Calculated properties

| Compound | Symmetry | Case | Theory | Remark | Result | experiment |
|---|---|---|---|---|---|---|
| TaV₂Rh₃Ni₆ | C2/m | biaxial ε_∥ = +1.5%, (100) plane | DFT-HSE06 | - | volume 12.3 Å³/atom | - |
| CoPt4Ni3 | I4/mmm | at 4.5 GPa | DFT-PBEsol | doubtful | magnetocrystalline anisotropy (positive for an easy axis) 0.667 meV/atom; magnetocrystalline anisotropy per volume (positive for an easy axis) 8.451 MJ/m³ | - |
| Fe6AlSn | P4/mmm | - | DFT-PBEsol | - | density of states within about 0.2 eV of the Fermi level 0.824 states/eV per atom; spin polarisation near the Fermi level -37.47 %; largest spin moment on one atom 2.552 μB; magnetocrystalline anisotropy (positive for an easy axis) -0.016 meV/atom; magnetocrystalline anisotropy per volume (positive for an easy axis) -0.214 MJ/m³; orbital moment of the most magnetic element 0.054 μB | - |
| Mg2PbH6 | P-31m | - | DFT-r2SCAN | - | bulk modulus 43 GPa | - |
| Ti₂Cr₂C₃N | R3̄m | - | DFT-PBEsol | without LO-TO splitting | highest zone-center phonon 715 cm-1 | - |
| methane | I4̄3m | - | rVV10 | - | electron effective mass 0.65 m_e | - |
| CsCl-type neptunium monotelluride | - | - | MS1 | - | formation energy -0.26 eV/atom | - |
| NbMoAlC | P-3m1 | - | DFT-PBEsol | - | volume 13.7 Å³/atom | - |
| In4BNP4 | R3m | -1.2% uniaxial strain along [0001] | DFT-PBEsol | - | theoretical band gap 0.00 eV | - |
| Al₇As₃Bi₄ | R3m | - | DFT-r2SCAN | - | formation energy -0.20 eV/atom | - |
| Mg₂CdTe₃ | I4/mmm | - | DFT-HSE06 | - | formation energy -0.77 eV/atom | - |
| γ-trititanium pentoxide | C2/c | - | WC | doubtful: it includes the strain energy of another functional's geometry | formation energy -3.12 eV/atom | Ti3O5 (α): formation enthalpy -3.187 eV/atom (298 K) |
| C10H8Cl2F2N2Pt | P-1 | at 1 GPa | rVV10 | - | lowest optical phonon at the zone centre (negative if imaginary) 64.93 cm⁻¹ | - |
| ordered W₀.₂₅Mo₀.₇₅SSe₀.₅Te₀.₅ | P3m1 | P3m1-ordered, unlike-pair fraction 8% | DFT (LDA) | doubtful: it includes the strain energy of another functional's geometry | energy relative to the P3m1 order with 0% unlike pairs -1.131 meV/atom | - |
| Mo₄Ru₆CoNi | Cm | ε_[001] = -0.75%, uniaxial | PET-OMAD-S (machine-learned potential) | - | energy relative to the unstrained cell 0.556 meV/atom; uniaxial stress, positive in tension -1.757 GPa | - |
| Mo₄NbN₄ | I4/m | - | HSE12s | - | theoretical band gap 0.00 eV | - |
| ordered Sr₀.₅Ca₀.₅FeO₂ | I4/mmm | - | PET-OMat-S (machine-learned potential) | - | volume 13.6 Å³/atom | - |
| AuIn | Pnma | - | DFT-HSE06 | - | volume 21.2 Å³/atom | - |
| Zr6CSn | R-3 | - | MS-B86bl | - | volume 20.9 Å³/atom | - |
| HfNb₆C₂N₅ | Imm2 | - | DFT (LDA) | - | density of states within about 0.4 eV of the Fermi level 0.417 states/eV per atom | - |
| Ta₂WS₄Se₂ | P3m1 | - | r2SCAN+rVV10 | - | density of states within about 0.2 eV of the Fermi level 0.569 states/eV per atom | - |
| gallium dibromide | C2/m | - | G0W0+BSE | - | median energy of the optical transitions 7.846 eV | - |
| NaCl-type mercury sulfide | - | - | DFT (LDA) | - | density of states within about 0.2 eV of the Fermi level 0.460 states/eV per atom; mean Fermi velocity 6.212 10⁵ m/s | - |
| Ba2TlSbO6 | Fm-3m | -1.5% biaxial strain in the (001) plane | DFT-r2SCAN | - | theoretical smallest direct gap 0.410 eV | - |
| Nb7Ru | I4/mmm | - | DFT-r2SCAN | - | density of states within about 0.2 eV of the Fermi level 0.799 states/eV per atom; shear modulus (Hill average) 60.86 GPa; Young's modulus (Hill average) 165.3 GPa; elastic constant C11 274.5 GPa; elastic constant C12 178.9 GPa; elastic constant C13 135.4 GPa | - |
| Ca₂Ni₃CuGaSi | P3m1 | - | MACE-MPA-0 (machine-learned potential) | - | volume 18.0 Å³/atom | - |
| La₄MgIn₃ | R3̄m | - | DFT-PBEsol | - | formation energy -0.43 eV/atom | - |
| CrCo₅ | Cmmm | - | DFT-PBEsol | doubtful | formation energy 0.04 eV/atom | - |
| RuPd₃Ir₂Si₃ | Amm2 | in the RuPd₃Ni₂Si₃ lattice | DFT-r2SCAN | - | density of states within about 0.2 eV of the Fermi level 0.474 states/eV per atom; shear modulus (Hill average) 89.41 GPa; Young's modulus (Hill average) 245.9 GPa; Poisson's ratio (Hill average) 0.375; longitudinal speed of sound in a polycrystal 5.955 km/s; transverse speed of sound in a polycrystal 2.660 km/s | - |
| TaB | Cmcm | - | DFT-PBEsol | - | volume 11.1 Å³/atom | volume 11.21 Å³/atom (diffraction) |
| CsRb₂CdF₅ | Immm | biaxial ε_∥ = -2.25%, (100) plane | DFT-r2SCAN | - | volume 20.3 Å³/atom | - |
| NiCo₃Si₈ | Cmmm | biaxial ε_∥ = -2.4%, (001) plane | PET-OMAD-S (machine-learned potential) | - | volume 12.2 Å³/atom | - |